First-principles data

| Formula | Symmetry | System | measured | Theory | Calculated band gap [eV] |
|---|---|---|---|---|---|
| K2PdS2 | Cmc21, no. 36 | - | - | hybrid DFT (HSE06) | 2.3 |
| V2GaC | R3m, no. 160 | on the lattice of Ta2GaC | - | hybrid DFT (HSE06) | 0.0 |
| RbLi2BN2 | I4/mmm, no. 139 | - | - | r²SCAN+D3(BJ) | 3.9 |
| VNIBr3 | P-1 | - | - | HSE06+D3(BJ) | 2.1 |
| Ba2LuAgO4 | P4/mmm | on the lattice of Ba2ScAgO4 | - | DD-r²SCANH | 3.1 |
| BaCu2S2 | I41/amd | - | BaCu2S2 (α, Pnma): band gap 2.3 eV | hybrid DFT (HSE06) | 2.8 |
| Hf5TiS6 | P-62m | +2% biaxial strain in the (0001) plane | - | PBEsol+DMFT | 0.0 |
| SrAuAs | P63mc, no. 186 | on the lattice of CaAuAs | - | DFT (PBEsol) | 0.0 |
| TaNbPt2Pd8 | C2/m | - | - | AM05 | 0.0 |
| Cd2YBiO6 | R3, no. 146 | - | - | hybrid DFT (HSE06) | 2.6 |
| CaMg5P4 | P-3m1 | - | - | DFT (PBEsol) | 1.1 |
| In2AsSb | Pmm2, no. 25 | - | InAs0.50Sb0.50 (alloy, zinc blende, F-43m): band gap 0.11 eV (film, 5 K, magneto-infrared transmission) | M06-SX | 0.0 |
| Cd2Hg4STe5 | P3m1 | +1.5% uniaxial strain along [1-100], other dimensions held | - | hybrid DFT (HSE06) | 0.0 |
| TiN | - | -2% biaxial strain in the (111) plane | unstrained TiN (rock-salt (B1), Fm-3m): band gap 0 eV (a metal, no gap) | SCAN+rVV10 | 0.0 |
| In4GaP4Sb | Imm2, no. 44 | at 1.5 GPa | - | GW (G₀W₀@r²SCAN) | 0.9 |
| GaN | - | - | band gap 3.4 eV (wurtzite, optical) | HISS | 4.2 |
| Ca2LuWO6 | C2/m, no. 12 | - | - | AM05 | 0.0 |
| SrLa2PbO6 | R-3, no. 148 | on the lattice of SrLa2SnO6 | - | DFT (PBEsol) | 2.8 |
| CaMg3H4P4 | P2, no. 3 | - | - | r²SCANh | 2.5 |
| BaSrH3Br | C2/m, no. 12 | - | - | evGW0@r²SCAN | 4.1 |
| Co2B | C2/m, no. 12 | - | Co2B (I4/mcm): band gap 0 eV (a metal, no gap) | WC | 0.0 |
| BeNaAgSiSe4 | I-4 | -0.8% uniaxial strain along [110] | - | DFT (r2SCAN) | 2.0 |
| CuZnGaSe3 | Cm | - | - | HISS | 1.7 |
| Mo4GaC2As | P-6m2, no. 187 | - | - | optB88-vdW | 0.0 |